DFT results

Q: What does DFT-r2SCAN give for TaOs2 in Cmcm?
A: The mean atomic volume is 15 Å3/atom.

Task: estimate the DFT-r2SCAN result for Ca2LaFe2GaO8 in Pm.
Answer: incompressibility 152 GPa

Task: estimate the DFT-HSE06 result for RbLaSe4 in P4/nbm.
Answer: mean atomic volume 31 Å3/atom

Q: What does DFT-HSE06 give for ZnCr3(SO4)6 in R3?
A: The computed min. direct gap is 1.55 eV, the density ρ is 3.10 g/cm3 and the energy relative to competing phases is 38 meV atom⁻¹.

Q: What does DFT-r2SCAN give for the (041) surface of Nd2Co2In in Cmmm?
A: The vacuum work function is 3.4 eV.

Task: estimate the DFT-r2SCAN result for Ti2MoCu in Fm-3m.
Answer: incompressibility 166 GPa

Q: What does r2SCAN+rVV10 give for YScSe3 in Cmcm?
A: The incompressibility is 78 GPa.

In experiments on YAlO3 (Pnma), the thermal conductivity is 11 W/(m K) (orthorhombic, single crystal, 300 K, undoped).
Task: estimate the r2SCAN+rVV10 result for orthorhombic YAlO3.
Answer: r2SCAN phonon thermal conductivity in the a direction at 300 K from Boltzmann transport theory 10.37 W/(m·K), phonon thermal conductivity along b at 300 K from r²SCAN Boltzmann transport calculations 13.01 W/(m·K), κL,c(300 K) from DFT (r2SCAN) + phonon BTE 12.58 W/(m·K), phonon MFP at 50% of cumulative κL at 300 K from the Boltzmann transport equation with r2SCAN 83.3 nm, κL (avg., isotopically pure, 300 K, r2SCAN-BTE) 12.02 W/(m·K) and four-phonon contribution to the total scattering rate of heat-carrying phonons at 300 K (BTE, r2SCAN) 3.6 %

In the lab, Sb2Te3 (R-3m) shows a thermal conductivity of 4 W/(m K) (in the basal plane, bulk, approximate) and a thermal conductivity of 1 W/(m K) (along c, bulk, approximate).
Q: What does r2SCAN+rVV10 give for rhombohedral Sb2Te3 in R-3m?
A: The r2SCAN phonon thermal conductivity in the a direction at 300 K from Boltzmann transport theory is 2.05 W/(m·K), the phonon thermal conductivity along b at 300 K from r²SCAN Boltzmann transport calculations is 2.05 W/(m·K), the κL,c(300 K) from DFT (r2SCAN) + phonon BTE is 0.72 W/(m·K), the phonon MFP at 50% of cumulative κL at 300 K from the Boltzmann transport equation with r2SCAN is 14.9 nm, the κL (avg., isotopically pure, 300 K, r2SCAN-BTE) is 1.61 W/(m·K) and the four-phonon contribution to the total scattering rate of heat-carrying phonons at 300 K (BTE, r2SCAN) is 9.3 %.

When MgGeO3 (R-3) is measured, the density is 4.97 g/cm³ (ilmenite). When MgGeO3 (Pbca) is measured, the optical gap is 5.68 eV (polycrystal, 295 K, diffuse reflectance).
Q: What does HSE06+D3 give for ilmenite-type MgGeO3?
A: The computed min. direct gap is 6.38 eV, the density ρ is 5.09 g/cm3 and the energy relative to competing phases is -3 meV atom⁻¹.

Task: estimate the DFT-r2SCAN result for the (150) facet of LaMnSi2 in Cmcm.
Answer: vacuum work function 3.6 eV

Task: estimate the DFT-r2SCAN result for Rb3Tl3Bi2 in Cmcm.
Answer: computed energy gap 0.0 eV

Task: estimate the DFT-r2SCAN result for the (100) facet of Ti2Pd2Au in Cmcm.
Answer: vacuum work function 4.8 eV

Q: What does HSE06+D3 give for NbI2Cl2 in Immm?
A: The magnetic moment per atom is 0.0 μ_B/atom.

Task: estimate the Boltzmann equation in r2SCAN result for MgMnTe2 in I-42d (temperature: 300) (remark: without scattering by spins).
Answer: orientationally averaged κ_lat at 300 K from r2SCAN 12.3 W/(m·K), lattice contribution to the thermal conductivity along the least conducting axis at 300 K, calculated by solving the BTE with the r²SCAN functional 12.05 W/(m·K) and κL,max/κL,min at 300 K (r2SCAN, BTE) 1.03

Task: estimate the DFT-HSE06 result for Li3NiFe4O8 in P-4m2 (temperature: 300).
Answer: 4ph share of the total scattering rate of heat-carrying phonons at 300 K (HSE06 phonon BTE) 9.4 % and phonon mean free path at 50% cumulative lattice thermal conductivity at 300 K (BTE, HSE06) 42.5 nm

Q: What does DFT-r2SCAN give for Tb7Cu3Te12 in P1?
A: The mean atomic volume is 31 Å3/atom.

Task: estimate the HSEsol result for ordered Mg0.25Hg0.25Cd0.5Se in I-42m.
Answer: computed min. direct gap 1.51 eV, computed electronic band gap Eg with SOC included 1.39 eV, density ρ 5.78 g/cm3 and energy relative to competing phases 12 meV atom⁻¹

Task: estimate the DFT-r2SCAN result for the (321) facet of Nb3Au in Pm-3n.
Answer: surface energy γ 2.3 J/m^2

Task: estimate the DFT-r2SCAN result for MnPdO4 in I41md.
Answer: ΔEf -1.2 eV per atom

Q: What does r2SCAN+rVV10, from the Fermi surface give for ScTe in P63/mmc?
A: The ⟨ωp⟩ is 2.33 eV.

Task: estimate the r2SCAN+rVV10 result for CaZn2P2 in P-3m1.
Answer: shear modulus 51 GPa and modulus of elasticity 126 GPa

As measured, ZnSnP2 (I-42d) has a band gap of 1.66 eV (chalcopyrite, at Γ).
Q: What does DFT-HSE06 give for ordered chalcopyrite ZnSnP2?
A: The computed energy gap is 1.7 eV.

Q: What does r2SCAN+rVV10 give for Mg2ZnS3 in Cmc21?
A: The incompressibility is 67 GPa.

Q: What does DFT-r2SCAN give for the (20-21) facet of YbMg2Bi2 in P-3m1?
A: The surface energy γ is 0.6 J/m^2.

Task: estimate the r2SCAN0 result for ordered Mg0.75Hg0.25Te in P-43m.
Answer: εs 9

Task: estimate the r2SCANh result for BiInTe in Pnma.
Answer: computed energy gap 1.3 eV

Q: What does HSE06, intrinsic part, bands filled at 300 K give for PdSbAs in P213?
A: The HSE06 SHC is 25 ħ/e S/cm and the HSE06 spin Hall conductivity with spin polarization parallel to the spin current is 114 ħ/e S/cm.

Task: estimate the DFT-HSE06 result for Hg3BeSe4 in I-42m.
Answer: ΔEf -0.4 eV per atom

Q: What does evGW0 from r2SCAN give for InNbO4 in P2/c?
A: The evGW0 direct band gap is 5.50 eV.

Q: What does DFT-r2SCAN give for Ra2Sc2O5 in Pbam?
A: The incompressibility is 105 GPa.

Task: estimate the BEEF-vdW against the same mixture relaxed again result for FeCoSi in Pnma (compare: mixture).
Answer: formation energy from competing phases (BEEF-vdW) 73 meV atom⁻¹